- rhombohedral silver indium diselenide (#166): HSE06 computed least direct gap 0.27 eV, computed band gap with spin-orbit coupling 0.15 eV, computed least direct gap with spin-orbit coupling 0.22 eV; vs measured: AgInSe2 (I-42d): band gap 1.2 eV (powder, optical band gap); AgInSe2 (chalcopyrite, I-42d): band gap 1.24 eV
- monoclinic RbCd2InCl6 (#15): r2SCAN+rVV10 computed least direct gap 2.92 eV
- orthorhombic SnGe2Te3 (#71): HSE06 computed least direct gap 0.25 eV, computed band gap with spin-orbit coupling 0.10 eV, computed least direct gap with spin-orbit coupling 0.10 eV
- monoclinic Ce2P3N7 (#15): HSE06 computed least direct gap 3.20 eV
- monoclinic Tl2RaBr8 (#12): HSE06 computed least direct gap 2.44 eV, computed band gap with spin-orbit coupling 2.34 eV, computed least direct gap with spin-orbit coupling 2.34 eV
- orthorhombic AgScSnS3 (#63): r2SCAN computed least direct gap 1.60 eV, computed band gap with spin-orbit coupling 1.16 eV
- monoclinic Eu(NH3)2Cl2 (#12): HSE06 computed least direct gap 2.83 eV
- orthorhombic Sr3SiO (#74): GW (G0W0 from r2SCAN) computed least direct gap 0.78 eV, quasiparticle weight at valence top 0.70, quasiparticle weight at conduction bottom 0.72, computed band gap with spin-orbit coupling 0.78 eV, computed least direct gap with spin-orbit coupling 0.78 eV; vs measured: Sr3SiO (Pnma): band gap 0.84 eV (powder, diffuse reflectance), optical gap 0.84 eV (from a Tauc plot for a direct gap, at room temperature, by diffuse reflectance, on a pressed powder)
- monoclinic LiGeVO5 (#11): r2SCAN computed least direct gap 2.80 eV
- monoclinic C4H8N2O3 (#4): HSE06 computed least direct gap 6.14 eV, computed band gap with spin-orbit coupling 5.97 eV; vs measured: optical gap 4.95 eV (powder, 300 K, optical absorption onset)
- orthorhombic GdCrS3 (#62): HSE06 computed least direct gap 1.09 eV
- monoclinic Li2BiInSe4 (#10): HSE06 computed least direct gap 1.84 eV, computed band gap with spin-orbit coupling 1.08 eV, computed least direct gap with spin-orbit coupling 1.74 eV
- orthorhombic KTa3O6(TeO3)2 (#57): HSE06 computed least direct gap 4.50 eV, computed band gap with spin-orbit coupling 4.33 eV, computed least direct gap with spin-orbit coupling 4.49 eV
- monoclinic Cs2NpPu2Se6 (#12): HSE06 computed least direct gap 1.88 eV
- cubic Ra2GdPaO6 (#225): r2SCAN computed least direct gap 3.66 eV, computed band gap with spin-orbit coupling 3.37 eV
- AgCuHgSiS4 (I-4): HSE06 computed least direct gap 1.46 eV, computed band gap with spin-orbit coupling 1.45 eV, computed least direct gap with spin-orbit coupling 1.45 eV
- monoclinic K3NaFeCl6 (#12): HSE06 computed least direct gap 3.88 eV
- monoclinic K2AlP2S7 (#12): HSE06 computed least direct gap 3.28 eV, computed band gap with spin-orbit coupling 3.20 eV
- orthorhombic lanthanum chromium oxide (#74): HSE06 computed least direct gap 4.49 eV; vs measured: LaCrO3 (Pnma): band gap 3.21 eV (powder)
- monoclinic Li4NiPdO6 (#5): HSE06 computed least direct gap 3.00 eV, computed band gap with spin-orbit coupling 2.71 eV
- monoclinic CaFe2AmO6 (#4): HSE06 computed least direct gap 2.25 eV
- monoclinic C4H6N4O (#14): HSE06 computed least direct gap 5.05 eV, computed band gap with spin-orbit coupling 4.99 eV
- monoclinic Ba2ZnBiSb (#11): HSE06 computed least direct gap 0.32 eV, computed band gap with spin-orbit coupling 0.00 eV
- triclinic Ca3LaMn2Ir2O12 (#1): HSE06 computed least direct gap 0.23 eV